Simulation summary

When orthorhombic In$_4$AgNi$_6$Pd (space group #25) (+2.25% biaxial strain in the (001) plane) is calculated with DFT-r2SCAN, the calculated band gap E$_g$ is 0.00 eV.

When Ge2SSe (space group R-3m) is calculated with DFT-PBE, the atomic volume is 21.4 A^3/atom.

We ran DFT-PBEsol on orthorhombic TiZrSn$_2$O$_6$ (space group #25) (+3% uniaxial strain along [010], other dimensions held) (remark: doubtful) and found that its m$_h$* (harmonic average over directions) is 0.501 m0.

We ran PET-OMat-S (machine-learned potential) on Mo3PdPt2Si3 (space group P3m1) (remark: without LO-TO splitting) and found that its maximum zone-center phonon frequency (no LO-TO splitting) is 342 1/cm.

We ran mBJ on hexagonal SnO$_2$ (tin(IV) oxide) (space group #180) (on the lattice of TiO2) and found that its conduction-band effective mass is 0.52 m0. Experiment gives unstrained SnO2 (P42/mnm) an electron mass of 0.3 m_e (density-of-states).

We ran DFT (LDA) on tetragonal AlRuLa$_2$O$_6$ (space group #123) (at 4 GPa) and found that its relative volume variation is -1.681 %.

When YGa6 (space group Pm-3m) is calculated with rSCAN, the formation energy is 0.43 eV/atom.

We ran DFT-PBE on trigonal SnHfS$_4$ (space group #156) and found that its m$_h$* (harmonic average over directions) is 0.817 m0.

We ran DFT-r2SCAN on tetragonal CuS (cupric sulfide) (space group #131) (+3% uniaxial strain along [110]) and found that its atomic volume is 17.8 A^3/atom. Experimentally, unstrained CuS (P63/mmc) has a volume of 17.01 Å³/atom (diffraction).

We ran AM05+U on hexagonal LiZnSb (lithium zinc antimonide) (space group #186) (+2.4% uniaxial strain along [010]) and found that its conduction-band effective mass is 0.31 m0.

When monoclinic CdSnO$_3$ (cadmium metastannate) (space group #8) is calculated with SevenNet-0 (machine-learned potential) (remark: without LO-TO splitting), the maximum zone-center phonon frequency (no LO-TO splitting) is 607 1/cm.

When ringwoodite (dimagnesium silicate) (-2.4% uniaxial strain along [110]) is calculated with PBEsol+D3(BJ), the atomic volume is 9.2 A^3/atom. In experiments on unstrained Mg2SiO4 (Fd-3m), the volume is 9.36 Å³/atom (diffraction).

When cubic ReNiBa$_2$O$_6$ (space group #225) is calculated with PBE+U, the atomic volume is 13.4 A^3/atom.

We ran MACE-MPA-0 (machine-learned potential) on tetragonal Sn$_4$PbS$_5$ (space group #139) (-2% uniaxial strain along [110]) and found that its atomic volume is 25.2 A^3/atom.

We ran DFT-r2SCAN on trigonal Al$_{10}$NbTa (space group #149) (+2.25% biaxial strain in the (0001) plane, other dimensions held) and found that its E$_{strain}$ is 12.20 meV/atom and its avg. in-plane stress (+ = tension) is 5.231 GPa.

When tetragonal InRbS$_2$ (space group #122) (at 3 GPa) is calculated with DFT-PBEsol, the atomic volume is 26.4 A^3/atom. Measurements on InRbS2 (C2/c) at ambient pressure find a volume of 29.33 Å³/atom (diffraction).

We ran DFT (LDA) on B1 lead monoselenide and found that its atomic volume is 27.5 A^3/atom. Measurements on it find a volume of 28.67 Å³/atom (298 K, diffraction).

When GaMo$_2$C MAX phase (-1.2% biaxial strain in the (0001) plane) is calculated with LDA (VWN), the DOS within ~0.2 eV of E$_F$ is 0.570 states/eV per atom.

We ran DFT-PBEsol on tetragonal GeSc$_2$Se$_2$Te$_2$ (space group #119) and found that its a-axis lattice constant is 5.588 Å, its c lattice constant is 11.41 Å, its crystal density is 5.365 g/cm³, its nearest-neighbor distance averaged over all atoms is 2.767 Å, its shortest Sc–neighbor distance in the first coordination shell is 2.728 Å and its d$_{max}$ from Sc to its first coordination shell is 2.816 Å.

When rhombohedral AlGaInScO$_6$ (space group #146) (-3% biaxial strain in the (0001) plane) is calculated with MACE-MPA-0 (machine-learned potential), the E$_{strain}$ is 24.19 meV/atom and the avg. in-plane stress (+ = tension) is -12.18 GPa.

When WSSe (space group P-3m1) (+1.2% uniaxial strain along [1-100]) is calculated with PBE+D3(BJ), the atomic volume is 18.7 A^3/atom.

When cubic V$_2$O$_3$ (vanadium trioxide) (space group #206) is calculated with HSEsol, the calculated band gap E$_g$ is 0.00 eV. Measurements on V2O3 (monoclinic, antiferromagnetic insulator, C2/c) find a band gap of 0.75 eV (single crystal, optical conductivity).

When orthorhombic Ga$_4$P$_2$AsSb (space group #25) is calculated with SevenNet-0+D3(BJ) (machine-learned potential), the Debye temperature from elastic constants is 268.1 K.

When hexagonal SnZr$_2$O$_3$ (space group #187) is calculated with MACE-MPA-0 (machine-learned potential) (remark: doubtful: it relaxed to a cell whose proportions differ from the given one's by over 8%; without LO-TO splitting), the maximum zone-center phonon frequency (no LO-TO splitting) is 446 1/cm.